Calculated properties

At the GW (G₀W₀@PBE) level, zinc-blende AlAs shows a computed bandgap energy of 2.09 eV. As measured, AlAs (F-43m) has a band gap of 2.17 eV (300 K).
According to HSE06+D3(BJ), rock-salt NaI has a computed bandgap energy of 4.61 eV. In experiments on it, the band gap is 5.9 eV (at an uncertain temperature).